With LDA+U, we obtain for MnSn2O2Cl2 in C2/m (spins parallel) a net magnetic moment μ of 0.7 Bohr magnetons per atom.

Calculations on tetragonal FeHf2Ga2 in P4/mbm with r2SCAN yield a net magnetic moment μ of 0.3 Bohr magnetons per atom.

Calculations on CdCrF6 in R-3 (on the lattice of CdMoF6) with LDA yield a net magnetic moment μ of 0.2 Bohr magnetons per atom.

With r²SCAN+rVV10, we obtain for orthorhombic Pd6CoAl2 in Fmmm a net magnetic moment μ of 0.3 Bohr magnetons per atom.

With r²SCAN+rVV10, we obtain for hexagonal VPt3 in P63/mmc (ferromagnetic) a net magnetic moment μ of 0.3 Bohr magnetons per atom. Experiment gives VPt3 (Cu3Au type, Pm-3m) a saturation moment per atom of 0.0253 μB (atomically ordered).

Calculations on Ti6Al2C in Fm-3m with r2SCAN yield a net magnetic moment μ of 0.2 Bohr magnetons per atom.

With HSE06, we obtain for tetragonal Ba2FeF6 in I4/mmm (AFM stacking of FM (001) layers) a net magnetic moment μ of 0.0 Bohr magnetons per atom.

Calculations on Fe4CoBi4 in I4/m (on the lattice of Fe4CoSb4) with PBEsol yield a net magnetic moment μ of 1.0 Bohr magnetons per atom.

With SCAN, we obtain for cubic Rb3ReH6 in Fm-3m (in the unit cell of Cs3ReH6) a net magnetic moment μ of 0.2 Bohr magnetons per atom.

Calculations on orthorhombic Pb2FeTaO6 in Pmm2 (+1% strain applied along the [001] axis) with LAK (remark: not the ground state) yield a net magnetic moment μ of 0.5 Bohr magnetons per atom.

Calculations on trigonal V4ZrS10 in P-3m1 (-3% biaxial strain parallel to (0001)) with LDA yield a net magnetic moment μ of 0.0 Bohr magnetons per atom.

With OFR2, we obtain for tetragonal CeRu2As2 in I4/mmm a net magnetic moment μ of 0.2 Bohr magnetons per atom. Experiment gives it a saturation moment per atom of 0.234 μB (powder, in a saturating field, along c, 2 K, high-field magnetisation along the easy axis).

Calculations on tetragonal CoRh2Al2 in I4/mmm with PBEsol yield a net magnetic moment μ of 0.5 Bohr magnetons per atom.

Calculations on CrSi in Pm-3m with PBEsol yield a net magnetic moment μ of 0.5 Bohr magnetons per atom.

Calculations on Co7PtNi2 in P3m1 with MVS yield a net magnetic moment μ of 1.5 Bohr magnetons per atom.

Calculations on CoCuAg in I4mm (at 8 GPa) with r²SCAN+rVV10 yield a net magnetic moment μ of 0.6 Bohr magnetons per atom.

Calculations on Cu2MnSiSSe3 in Cm (on the lattice of Cu2CdSiSSe3) with LDA yield a net magnetic moment μ of 0.6 Bohr magnetons per atom.

With PBEsol, we obtain for orthorhombic MnCu5 in Amm2 (remark: not the ground state) a net magnetic moment μ of 0.6 Bohr magnetons per atom.

With r²SCAN+rVV10, we obtain for FeWS2Se2 in C2/m (on the lattice of SnWS2Se2) a net magnetic moment μ of 0.6 Bohr magnetons per atom.

With OFR2, we obtain for tetragonal W3CoNi4 in P4/mmm a net magnetic moment μ of 0.3 Bohr magnetons per atom.

With optB86b-vdW, we obtain for MnCo5Ga4 in P4/mmm a net magnetic moment μ of 0.5 Bohr magnetons per atom.

With PBEsol+SOC, we obtain for TaRhCoPt in Pmmm (-1% uniaxial strain along [001]) a net magnetic moment μ of 0.2 Bohr magnetons per atom.

Calculations on cubic BaSrZrMnO6 in F-43m (spin spiral, turn angle 120°) with HISS yield a net magnetic moment μ of 0.0 Bohr magnetons per atom.

Calculations on tetragonal ordered Ti0.8Zr0.2Fe in P4/mmm (in the unit cell of Hf4ZrFe5) with r2SCAN (remark: doubtful) yield a net magnetic moment μ of 0.4 Bohr magnetons per atom.